First-principles data

Formula; Space group; Case; Method; Remark; Result; measured
Ta2W2Se7Te; P1; I dopant on a Se site (I(Se)) (site 6 of 7), 1 in 14; PBE+D3(BJ); -; electronic DOS in a window of about ±0.4 eV centered on the Fermi energy 0.394 states/eV per atom; -
La2Ni2In; P4/mbm; (100) surface plane, 11.3 Å film; DFT (r2SCAN); -; electron work function 2.6 eV; -
CoCuAl; F-43m; (110) surface plane, 3.9 Å film; DFT-PBEsol; -; "electronic DOS in a window of about ±0.2 eV centered on the Fermi energy 0.950 states/eV per atom; spin polarisation of the electronic states near the Fermi level -51.81 %; maximum local spin moment 0.712 Bohr magnetons"; -
ordered Ga1.5Al0.5O3; Cm; In dopant on a Ga site (In(Ga)) (site 3 of 3), 1 in 9; DFT (r2SCAN); -; "computed maximum gap around the Fermi energy 3.098 eV; computed energy of the lowest unoccupied state relative to the highest occupied state 3.098 eV"; Ga1.5Al0.5O3 (alloy, monoclinic beta, C2/m): band gap = 5.15 eV (film, XPS energy loss onset)
Fe2Co; -; slab model of the (010) surface, about 8 Å thick ({110} on the underlying cubic axes), with Ru for the outermost Fe; DFT-PBEsol; -; "electronic DOS in a window of about ±0.2 eV centered on the Fermi energy 1.309 states/eV per atom; spin polarisation of the electronic states near the Fermi level -8.17 %; maximum local spin moment 2.332 Bohr magnetons"; -
AlSb; P3m1; Ti dopant on an Al site (Ti(Al)), 1 in 18; DFT (LDA); doubtful: it includes the strain energy of another functional's geometry; ΔE_sub 1.4 eV; -
Li4Fe4S4Te3Se; P3m1; -; DFT (r2SCAN); doubtful: it includes the strain energy of another functional's geometry; enthalpy of mixing ΔH_mix from the P3m1 end members LiFeSSe and LiFeSTe -3.482 meV atom⁻¹; -
ReFe3; P6_3/mmc; (0001) surface plane, 10.0 Å film; DFT (LDA); doubtful; electronic DOS in a window of about ±0.2 eV centered on the Fermi energy 1.323 states/eV per atom; -
TaW2ZrS8; Pmm2; -; DFT (LDA); -; electronic DOS in a window of about ±0.4 eV centered on the Fermi energy 0.457 states/eV per atom; -
β-Sn3N4; -; (0001) surface plane, 3.4 Å film; DFT (r2SCAN); -; computed lowest direct bandgap 1.658 eV; bulk Sn3N4 (γ, spinel, Fd-3m): band gap = 1.55 eV
vacancy-ordered double perovskite Cs2PbCl6; Fm-3m; (110) surface plane, 15.3 Å film; MACE-MPA-0 (machine-learned potential); -; surface energy σ 0.1 J/m2; -
SnGe2N4; P21/m; (010) surface, 4.8 Å film; PBE+D3; doubtful: the gap is so narrow that the bands may be crossed or inverted; computed band gap 0.1 eV; -
Zr3Ti2N5; C2/m; -; DFT-PBEsol; -; electronic DOS in a window of about ±0.2 eV centered on the Fermi energy 0.400 states/eV per atom; -
SrCaPBr; P4/mmm; (110) surface plane, 9.2 Å film; SevenNet-l3i5 (machine-learned potential); -; surface energy σ 0.3 J/m2; -
LiBaPdH3; P6_3/mmc; -; DFT-PBE; -; "elastic tensor component C33 101.5 GPa; elastic tensor component C44 8.25 GPa; highest zone-center phonon frequency of the computed cell 1398 cm⁻¹; νH 0.313; longitudinal sound velocity vl (polycrystalline) 3.607 km/s; vt (polycrystal) 1.883 km/s"; -
YAuGe; Cmc21; -; DFT-PBE; doubtful; electronic DOS in a window of about ±0.4 eV centered on the Fermi energy 0.189 states/eV per atom; -